Simulation summary

Q: What does r2SCAN+rVV10 give for chlorine-site selenium in CdCl2-type NiCl2 (doped with 7.14% selenium and biaxially strained by -2% in the (0001) plane)?
A: The net spin moment of the cell is 13 μB and the largest spin moment on one atom is 1.550 μB.

Task: estimate the LDA result for the Ca2NI(11-20) surface in #166 (5.6 Å thin film).
Answer: surface energy 0.86 J/m2

Task: estimate the LDA result for WSiGe in #59 (remark: doubtful: it includes the strain energy of another functional's geometry).
Answer: formation energy -0.21 eV/atom

Task: estimate the Stillinger-Weber (force field) result for Cd4S2TeSe in #6.
Answer: shear modulus (Hill average) 31.35 GPa, Young's modulus (Hill average) 78.73 GPa, highest zone-centre vibration of the computed cell 362.6 cm⁻¹, energy of mixing from Cd2SSe and Cd2STe in the Pmn21 structure 4.894 meV/atom, Poisson's ratio (Hill average) 0.256 and longitudinal speed of sound in a polycrystal 4.200 km/s

Task: estimate the PBEsol result for the neutral tellurium vacancy (site 1 of 2) in Pb5SeTe4 in #139 (supercell of 30 atoms) (remark: doubtful).
Answer: net spin moment of the cell 0.174 μB and largest spin moment on one atom 0.047 μB

Task: estimate the LDA result for aluminum-site gallium (10-fold site) in Al9AuCoCa in #187 (site fraction 1/18).
Answer: density of states within about 0.4 eV of the Fermi level 0.348 states/eV per atom

In experiments on Ni (Fm-3m), the mean surface energy is 1.94 J/m² (at melting point, in vacuum, zero creep).
Q: What does CHGNet 0.3.0 (machine-learned potential) give for the (001) surface of Ni in Fm-3m (3.5 Å film)?
A: The surface energy is 2.13 J/m2.

Task: estimate the AM05 result for ZnMgCd2S3Te in #6 (remark: doubtful: it includes the strain energy of another functional's geometry).
Answer: formation energy -0.71 eV/atom

Q: What does PBE give for germanium-site antimony (next to 4 Ge) in SnGe in #156 (site fraction 1/12)?
A: The substitution energy is 0.08 eV.

Q: What does r2SCAN give for C substituting for N (site 3 of 5) in Ga6N5P in Cm (1 in 10) (remark: doubtful)?
A: The substitution energy is 2.15 eV.

Q: What does SevenNet-0 (machine-learned potential) give for the (11-20) surface of In2AlSb2As in P3m1 (4.4 Å film)?
A: The surface energy is 0.31 J/m2.

Q: What does PBEsol give for the PtNi(11-20) surface in #166 (8.0 Å thin film)?
A: The work function is 5.08 eV.

Q: What does LDA give for MoP4 in C2/c (remark: doubtful: it includes the strain energy of another functional's geometry)?
A: The formation energy is -0.42 eV/atom.

Q: What does PBE give for the (101) surface of CdIn2Se4 in I-42m (10.4 Å film) (remark: doubtful: it includes the strain energy of another functional's geometry)?
A: The surface energy is 0.47 J/m2.

Q: What does PBE give for RhMo in #187?
A: The density of states within about 0.2 eV of the Fermi level is 0.926 states/eV per atom and the mean Fermi velocity is 4.955 10⁵ m/s.

Experimentally, bulk SiO2 (P42/mnm) has an optical gap of 8.75 eV (single crystal, 290 K, optical absorption threshold).
Q: What does HSE06@PBE give for the α-cristobalite SiO2(001) surface in #92 (6.9 Å thin film)?
A: The calculated smallest direct gap is 5.564 eV.